Computed values

We ran r2SCAN+rVV10 on neodymium(III) bromide in R-3 and found that its mean atomic volume is 37.4 Å³ per atom.
We ran HSE06 hybrid DFT on CuBe2BS4 in Pmn21 and found that its mean atomic volume is 14.3 Å³ per atom.
When SrMgSb2 in P4/nmm is calculated with r2SCAN meta-GGA, the mean atomic volume is 30.2 Å³ per atom.
We ran r2SCAN+rVV10 on RbAg2PS4 in I-42m and found that its mean atomic volume is 22.8 Å³ per atom.
When Ag2PtBr6 in I4/m is calculated with r2SCAN+rVV10, the mean atomic volume is 26.7 Å³ per atom.
We ran r2SCAN meta-GGA on VCoP2 in P6_3/mmc and found that its mean atomic volume is 12.6 Å³ per atom.
We ran r2SCAN meta-GGA on HoIn9 in Cmmm and found that its mean atomic volume is 25.4 Å³ per atom.
When lanthanum sesquicarbide in C2/m is calculated with r2SCAN+rVV10, the mean atomic volume is 16.7 Å³ per atom. In the lab, La2C3 (I-43d) shows a volume of 17.14 Å³/atom (diffraction).
When 2H-LiTaS2 in P6_3/mmc is calculated with r2SCAN meta-GGA, the mean atomic volume is 15.7 Å³ per atom.
When Al2GeSe3Br2 in P-3m1 is calculated with r2SCAN+D4, the mean atomic volume is 26.8 Å³ per atom.
When Ti3Rh5 in P2_1/m is calculated with r2SCAN meta-GGA, the mean atomic volume is 14.4 Å³ per atom. Measurements on Ti3Rh5 (Pbam) find a volume of 14.24 Å³/atom (diffraction).
When ordered Sn0.5Si0.5O2 in I4_1/amd is calculated with HSE06 hybrid DFT, the mean atomic volume is 10.5 Å³ per atom.
We ran r2SCAN meta-GGA on CsTaB2O6 in Pmn2_1 and found that its mean atomic volume is 14.6 Å³ per atom. In experiments on it, the volume is 14.41 Å³/atom (diffraction).
When Ti2GeO6 in C2/m is calculated with r2SCAN meta-GGA, the mean atomic volume is 10.5 Å³ per atom.
We ran r2SCAN+rVV10 on C40 tantalum disilicide in P6_222 and found that its mean atomic volume is 14.3 Å³ per atom. As measured, TaSi2 (P6222) has a volume of 14.47 Å³/atom (diffraction).
When TlPb(CO3)F in P-6m2 is calculated with r2SCAN meta-GGA, the mean atomic volume is 17.1 Å³ per atom.
When BeAs in P21/m is calculated with r2SCAN meta-GGA, the mean atomic volume is 16.4 Å³ per atom.
We ran r2SCAN meta-GGA on YZrSi in P4/nmm and found that its mean atomic volume is 22.9 Å³ per atom.
We ran r2SCAN meta-GGA on ZnMoO3(TeO3) in R3 and found that its mean atomic volume is 14.5 Å³ per atom. When ZnMoO3(TeO3) (P21212) is measured, the volume is 13.16 Å³/atom (293 K, diffraction).
When RbBa4B3N6 in Im-3m is calculated with r2SCAN meta-GGA, the mean atomic volume is 19.3 Å³ per atom.
We ran r2SCAN meta-GGA on K2TeF6 in P-3 and found that its mean atomic volume is 16.3 Å³ per atom.
When Cs2Nb3TcO12 in R3m is calculated with BEEF-vdW, the mean atomic volume is 16.8 Å³ per atom.
When La2ThPb in P4/mmm is calculated with DFT (PBEsol), the mean atomic volume is 30.3 Å³ per atom.
When Zn3MoN4 in Pmn21 is calculated with r2SCAN meta-GGA, the mean atomic volume is 12.2 Å³ per atom. As measured, Zn3MoN4 (Pmn21) has a volume of 12.33 Å³/atom (295 K, diffraction).